Computed values

r2SCAN gives Cd4HgSSe4 [R3m] (remark: without LO-TO splitting) a top optical phonon of 272 cm⁻¹.

r2SCAN+D3(BJ) gives FeS [P4/nmm] (remark: without LO-TO splitting) a top optical phonon of 426 cm⁻¹.

PBEsol predicts that YHfZr2 [Cmmm] (remark: without LO-TO splitting) has a top optical phonon of 172 cm⁻¹.

PBEsol predicts that HgTe [P3221] (+2% isotropic strain within the (11-20) plane) (remark: without LO-TO splitting) has a top optical phonon of 163 cm⁻¹. Experimentally, HgTe (zinc blende, F-43m) has a highest zone-centre phonon of 116 cm⁻¹ (film, 1.5 K, resonant Raman scattering).